{"formula": "ZnGeO3", "sg": "#15", "xc": "rigid-ion Morse (force field)", "volume [Å³ per atom]": 13}
{"formula": "gamma-CuBr", "sg": "F-43m", "xc": "AM05", "volume [Å³ per atom]": 23, "observed": "volume = 23.09 Å³/atom (diffraction)"}
{"formula": "HfTi3S2O6", "sg": "#12", "xc": "SevenNet-l3i5 (machine-learned potential)", "volume [Å³ per atom]": 13}
{"formula": "CoRh2Al3", "sg": "#164", "xc": "SevenNet-0 (machine-learned potential)", "volume [Å³ per atom]": 13}
{"formula": "WMo3", "sg": "#12", "xc": "DFT-PBEsol", "volume [Å³ per atom]": 15}
{"formula": "SrC2N2S2", "sg": "#15", "xc": "PET-OMat-S (machine-learned potential)", "volume [Å³ per atom]": 20, "observed": "volume = 19.12 Å³/atom (diffraction)"}
{"formula": "AgAl", "sg": "#166", "xc": "DFT-PBE", "volume [Å³ per atom]": 17}
{"formula": "AgCuAl", "sg": "#12", "xc": "EAM (force field)", "remark": "doubtful: it relaxed to a cell whose proportions differ from the given one's by over 8%", "volume [Å³ per atom]": 15}
{"formula": "nickeline (NiAs)", "xc": "SevenNet-0 (machine-learned potential)", "volume [Å³ per atom]": 14, "observed": "volume = 14.07 Å³/atom (diffraction)"}
{"formula": "TaW2ZrSeS7", "sg": "Pm", "xc": "r²SCAN+D3(BJ)", "volume [Å³ per atom]": 20}
{"formula": "CdZnTe2", "sg": "P3m1", "xc": "DFT-PBEsol", "volume [Å³ per atom]": 31}
{"formula": "NaAlSi", "sg": "#129", "xc": "DFT (LDA)", "volume [Å³ per atom]": 20, "observed": "volume = 21.03 Å³/atom (diffraction)"}
{"formula": "Y3InO6", "sg": "#7", "xc": "r²SCAN+D3(BJ)", "volume [Å³ per atom]": 13}
{"formula": "Al6As2PSb3", "sg": "Cm", "xc": "DFT-PBEsol", "volume [Å³ per atom]": 26}
{"formula": "SnSiGe2", "sg": "#156", "xc": "PET-OMAD-S (machine-learned potential)", "volume [Å³ per atom]": 25}
{"formula": "AlGaP2", "sg": "#115", "xc": "revPBE", "volume [Å³ per atom]": 21}
{"formula": "SbAs3", "sg": "#166", "xc": "DFT-PBE", "volume [Å³ per atom]": 25}
{"formula": "ThCo2Si2", "sg": "#139", "xc": "DFT-PBEsol", "volume [Å³ per atom]": 15}
{"formula": "cubic perovskite MgRbF3", "xc": "LAK", "volume [Å³ per atom]": 13}
{"formula": "CdZnSeTe", "sg": "#156", "xc": "PET-OMAD-S+D3(BJ) (machine-learned potential)", "volume [Å³ per atom]": 27}
{"formula": "Ti3MoN2", "sg": "Imm2", "xc": "PET-OMat-S (machine-learned potential)", "volume [Å³ per atom]": 13}
{"formula": "PdAgCuIn", "sg": "P3m1", "xc": "PET-OMat-S (machine-learned potential)", "volume [Å³ per atom]": 17}
{"formula": "CoCu", "sg": "#194", "xc": "PET-OMat-S (machine-learned potential)", "volume [Å³ per atom]": 11}
{"formula": "LiSc", "sg": "#123", "xc": "DFT-PBE", "volume [Å³ per atom]": 22}